Calculations on ZnGeO2 [Cmc21] with rev-vdW-DF2 yield an energy of formation of -1.32 eV per atom.

With PET-OMat-S (machine-learned potential), we obtain for NiCuAl [P3m1] an energy of formation of -0.15 eV per atom.

Calculations on Zr3CN2 [C2/m] (C2/m order with 50% unlike pairs) with vdW-DF-cx yield an energy of formation of -1.87 eV per atom.

With AM05, we obtain for Sc5YN6 [C2/m] (remark: doubtful: it includes the strain energy of another functional's geometry) an energy of formation of -1.90 eV per atom.

Calculations on Ge$_{2}$O$_{5}$Y$_{2}$ [P$\bar{3}$m1, trigonal] with rev-vdW-DF2 yield an energy of formation of -2.33 eV per atom.

Calculations on ZrTa2C3 [P-3m1] with MACE-MPA-0 (machine-learned potential) yield an energy of formation of -0.77 eV per atom.

Calculations on Cu$_{2}$LaSi$_{2}$ [I4/mmm, tetragonal] with PET-OMat-S (machine-learned potential) yield an energy of formation of -0.60 eV per atom.

Calculations on Bi3SbSeTe5 [Cm] with PBE+D3(BJ) yield an energy of formation of -0.22 eV per atom.

Calculations on Lu4GdNi19B6 [P6/mmm] with PBE+U yield an energy of formation of -0.49 eV per atom.

With MACE-MPA-0 (machine-learned potential), we obtain for HfN$_{2}$Ta [P$\bar{6}$m2, hexagonal] an energy of formation of -1.46 eV per atom.

With WC, we obtain for SSeSn$_{4}$Te$_{6}$ [Pm, monoclinic] (remark: doubtful: it includes the strain energy of another functional's geometry) an energy of formation of -0.18 eV per atom.

With SevenNet-l3i5 (machine-learned potential), we obtain for CN$_{2}$Ta$_{3}$ [Imm2, orthorhombic] (Imm2 order with 50% unlike pairs) an energy of formation of -0.87 eV per atom.

With PBEsol, we obtain for AlAs$_{6}$Ga$_{5}$ [Cm, monoclinic] an energy of formation of -0.33 eV per atom.

Calculations on Ca3FeCu2Pb3 [Imm2] with PBE yield an energy of formation of -0.19 eV per atom.

With PBE, we obtain for Hf4S5Se3 [Cm] an energy of formation of -1.60 eV per atom.

Calculations on AlPt [R$\bar{3}$m, rhombohedral] with PBEsol yield an energy of formation of -0.80 eV per atom. As measured, AlPt (P213) has a formation enthalpy of -199.9 kJ/mol (quoted from the de Boer and Pretorius compilations).

With SevenNet-0 (machine-learned potential), we obtain for NiZnInSb [P3m1] an energy of formation of -0.18 eV per atom.

With PBEsol, we obtain for CoNiRuSi$_{6}$ [Imm2, orthorhombic] an energy of formation of -0.48 eV per atom.

Calculations on Nb$_{6}$SnZn [Pm$\bar{3}$, cubic] with PBEsol (remark: doubtful: it includes the strain energy of another functional's geometry) yield an energy of formation of -0.07 eV per atom.

Calculations on AgAuIn$_{6}$ [R$\bar{3}$m, rhombohedral] with LAK (remark: doubtful: it includes the strain energy of another functional's geometry) yield an energy of formation of -0.01 eV per atom.

With MACE-MPA-0 (machine-learned potential), we obtain for ScNbNi2 [Pm] an energy of formation of -0.30 eV per atom.

Calculations on C$_{2}$Co$_{3}$Fe$_{3}$Zn$_{2}$ [P4mm, tetragonal] with PBEsol yield an energy of formation of -0.05 eV per atom.

With PBEsol, we obtain for As$_{3}$In$_{5}$Sb$_{2}$ [R3m, rhombohedral] an energy of formation of -0.14 eV per atom.

With PBE, we obtain for Ba$_{2}$HfO$_{6}$Zr [P4/mmm, tetragonal] an energy of formation of -3.42 eV per atom.